Simulation summary

Formula & Symmetry & Case & measured & Theory & Remark & Result \\
\hline
BaSr$_{2}$Tl$_{4}$O$_{9}$ & R32, #155 & - & - & MACE-MPA-0+D3(BJ) (machine-learned potential) & - & lowest optical phonon at the zone centre (negative if imaginary) -55.74 cm⁻¹ \\
ditantalum silicide & I4/mcm, #140 & +3% equibiaxial strain in (001) & - & PBEsol & without LO-TO splitting & highest zone-center phonon 461 cm⁻¹ \\
MoPt$_{3}$ & Pmmn, #59 & +1.6% equibiaxial strain in (100) & - & PBEsol & - & density of states within about 0.2 eV of the Fermi level 0.754 states/eV per atom; energy relative to the unstrained cell 12.34 meV/atom; mean in-plane stress, positive in tension 7.800 GPa \\
BaPt$_{3}$Ga$_{4}$ & P4/mmm, #123 & - & - & HSE06 & - & density of states within about 0.2 eV of the Fermi level 0.365 states/eV per atom; shear modulus (Hill average) 23.03 GPa; Young's modulus (Hill average) 63.35 GPa; elastic constant C11 134.2 GPa; elastic constant C12 44.44 GPa; elastic constant C13 73.01 GPa \\
Rb4PdPtH4 & Cmmm & - & - & PET-MAD-S 1.6 (machine-learned potential) & - & shear modulus (Hill average) 10.48 GPa; Young's modulus (Hill average) 26.34 GPa; Poisson's ratio (Hill average) 0.257; longitudinal speed of sound in a polycrystal 2.617 km/s; transverse speed of sound in a polycrystal 1.497 km/s; elastic Debye temperature 174.2 K \\
chalcopyrite cadmium germanium arsenide & I$\bar{4}$2d, #122 & +3.6% shear, axes [001] and [110] & unstrained CdGeAs2 (I-42d): band gap 0.53 eV & B1WC & - & calculated smallest direct gap 0.362 eV \\
D022 titanium trialuminide & - & - & TiAl3 (phase not stated): band gap 0 eV (metallic, no gap) & HSE12s & - & calculated band gap 0.00 eV \\
ScAl$_{5}$N$_{6}$ & P3m1, #156 & -3% equibiaxial strain in (0001) & - & r2SCAN & - & volume 10.6 Å³ per atom \\
KCu2SbSe4 & I-42m & - & - & PET-OMat-S (machine-learned potential) & - & volume 27.3 Å³ per atom \\
Al$_{5}$P$_{4}$Sb & Imm2, #44 & - & - & PET-MAD-S 1.6 (machine-learned potential) & - & bulk modulus 72 GPa \\
chalcopyrite magnesium germanium phosphide & - & ε = +2.4% along [001], all other strain components zero & - & r2SCAN & without LO-TO splitting & highest zone-center phonon 378 cm⁻¹ \\
Ni$_{2}$GaAl & Fm$\bar{3}$m, #225 & - & - & r2SCAN & - & volume 11.8 Å³ per atom \\
Ir$_{2}$MnAl & P4/mmm, #123 & - & - & HSE03 & without LO-TO splitting & highest zone-center phonon 376 cm⁻¹ \\
In$_{2}$GaPSb$_{2}$ & P3m1, #156 & - & - & PET-OMat-S (machine-learned potential) & without LO-TO splitting & highest zone-center phonon 287 cm⁻¹ \\
SrCaCd2 & Amm2 & - & - & PBEsol & without LO-TO splitting & highest zone-center phonon 146 cm⁻¹ \\
CaRu2S2O4 & C2 & - & - & MACE-MPA-0 (machine-learned potential) & doubtful: it relaxed to a cell whose proportions differ from the given one's by over 8% & formation energy -1.23 eV per atom \\